DFT results

formula & space group & system & theory & remark & result & expt. \\
\hline
CrNi₂ & Cmcm & - & SevenNet-0 (machine-learned potential) & - & volume 11.0 Å³ per atom & - \\
silver tetrathiotungstate & I4̄2m & +2% uniaxial strain parallel to [100] & r2SCAN+rVV10 & without LO-TO splitting & highest zone-center phonon 452 cm⁻¹ & - \\
K₄GaI₅ & I4 & - & r²SCAN & - & hole mass (harmonic mean over directions) 1.218 m_e & - \\
Nb2MoRu9 & P-3m1 & - & r2SCAN+rVV10 & - & volume 14.2 Å³ per atom & - \\
CaAuCu₄ & F4̄3m & - & vdW-DF3-opt2 & - & formation energy -0.24 eV per atom & - \\
Ta₅Mo₂ & I4/mmm & - & LAK & - & density of states within about 0.2 eV of the Fermi level 0.963 states/eV per atom & - \\
Sn₃SSeTe & P3m1 & - & PET-OMat-S (machine-learned potential) & - & volume 28.8 Å³ per atom & - \\
LaZrN₂I & P2₁/m & 2 GPa & GGA-PBEsol & without LO-TO splitting & highest zone-center phonon 668 cm⁻¹ & - \\
MgAl₂Si₂ & P3̄m1 & - & sX-LDA & - & density of states within about 0.2 eV of the Fermi level 0.160 states/eV per atom & - \\
ZnInAlSeTe₃ & P1 & - & vdW-DF2 & - & hole mass (harmonic mean over directions) 0.250 m_e & - \\
AgAlSnS₄ & I4̄ & ε_biax = +0.8% in the (001) plane & GGA-PBEsol & - & volume 23.3 Å³ per atom & - \\
Ga2Al2Te3S3 & Cm & - & rSCAN & - & calculated band gap 1.38 eV & - \\
Ba₂GaNbO₆ & Fm3̄m & - & r2SCAN0+SOC & - & calculated smallest direct gap 5.869 eV & - \\
CrCo₃ & Pm3̄m & - & r²SCAN & - & formation energy 0.32 eV per atom & - \\
ZnCuAl & Ama2 & constrained to the AuCuAl lattice & r2SCAN+SOC & - & calculated band gap 0.00 eV & - \\
Ga2Se5 & C2/m & - & HSE06+D3(BJ) & - & electron effective mass 0.20 electron masses & - \\
wurtzite carborundum & - & +0.8% uniaxial strain parallel to [11̄00] & GGA-PBEsol & without LO-TO splitting & highest zone-center phonon 825 cm⁻¹ & unstrained SiC (3-layer polytype, F-43m): highest zone-centre phonon = 795 cm⁻¹ (Raman) \\
BePbZn₂S₄ & I4̄2m & constrained to the BeHgZn₂S₄ lattice & GGA-PBEsol & without LO-TO splitting & highest zone-center phonon 601 cm⁻¹ & - \\
TaPt₂ & Immm & applied [100]–[010] shear of +3.6% & r²SCAN & - & density of states within about 0.2 eV of the Fermi level 0.499 states/eV per atom; mean Fermi velocity 6.321 10⁵ m/s; energy relative to the unstrained cell 9.862 meV/atom; shear stress 5.567 GPa & - \\
MgSi₂O₅ & Cmcm & - & r²SCAN & - & density 3.513 g/cm³; mean distance to the nearest neighbour 1.731 Å; lattice constant a 3.188 Å; lattice constant b 9.897 Å; lattice constant c 9.616 Å; mean distance from the Si site to its 6 nearest neighbours 1.877 Å & - \\
hexagonal InGaO₃ & P6₃/mmc & ε_biax = -0.8% in the (112̄0) plane & GGA-PBEsol & - & energy relative to the unstrained cell 1.227 meV/atom; mean in-plane stress, positive in tension -2.108 GPa & - \\
AuPd & Pmmn & - & PET-OMAD-S (machine-learned potential) & without LO-TO splitting & highest zone-center phonon 194 cm⁻¹ & - \\
Mo₅Ru₃ & P4/mmm & - & GGA-PBEsol & - & bulk modulus 282 GPa & - \\
Sc₃Pd₂Ni & P4/mmm & -2% uniaxial strain parallel to [110] & HSE & doubtful & energy relative to the unstrained cell 2.718 meV/atom & - \\